Simulation summary

Ca26ZrC27Se9 (P-6m2), (11-20) surface; r²SCAN; surface energy σ 0.89 J/m²
Nb₃Mo₁₈Tc₄S₄₇ (P3); r²SCAN+rVV10; volume 18.0 Å³ per atom
Be₂GeSiAs₄ (I-4), Hᵢ center; r²SCAN, against HSE06's band edges; donor transition level below the conduction band minimum 0.50 eV; acceptor ionization energy 0.75 eV; trap depth of the deepest defect level, relative to the nearest band edge 0.50 eV; formation energy of interstitial H⁺ with the Fermi level at the valence band maximum (H₂ gas reference) 1.44 eV
Sn₂S₃ (R-3); r²SCAN+rVV10; static relative permittivity εr screening a point charge 20.8
Y₇InN₇ (P4/nmm); r²SCAN; elongation ratio of the Wulff shape 1; flatness of the minimum-surface-energy crystal shape 7.33; Wulff area fraction of the main facet family 78 %; surface energy weighted by Wulff facet area fractions 0.33 J/m²; formation energy of a 5 nm nanoparticle -1.712 eV per atom; particle sphericity from the Wulff construction 0.51
Eu3Pt2 (R-3); r²SCAN; maximum local moment m_max 6.82 μ_B; magnetic polarization J 1.85 T; magnitude of the spin polarisation P at the Fermi energy 44 %; lowest energy among non-FM spin configurations, referenced to FM 13 meV per magnetic atom
Ca₄GeSi (P2₁/m); r²SCAN; net magnetic moment μ 0.00 μB per atom
La9Pt26B10 (I4/mmm), (101) surface; r²SCAN; surface energy σ 1.51 J/m²
Ti3Ga2N2 (P-3m1), (01-13) surface; r²SCAN; surface energy σ 1.54 J/m²
WMo₃N₄ (Cmc2₁); r²SCAN; N(EF) 0.31 per eV per atom
BaSe₃ (P-42₁m); r²SCAN+rVV10; volume 28.2 Å³ per atom; vs measured: volume 28.15 Å³/atom (diffraction)
Ba₃BeO₄ (R-3c), start: r²SCAN; G0W0@r²SCAN; lowest direct Eg^QP (G0W0 from r2SCAN) 4.80 eV; minimum direct gap minus fundamental gap from G0W0 on top of r2SCAN 0.07 eV
BaSc₂Zr₂C₃ (P2₁/m); r²SCAN; B0 49 GPa
LiNi₄CoO₆ (C2/m); r²SCAN+rVV10; net magnetic moment μ 0.00 μB per atom
Na₂MgAl₁₀O₁₆F₂ (P3m1); r²SCAN; crystal density 2.98 g cm⁻³; atomization energy per atom 6.03 eV per atom
Ge₃I₄Br₂ (C2/m); HSE; calculated Eg 2.56 eV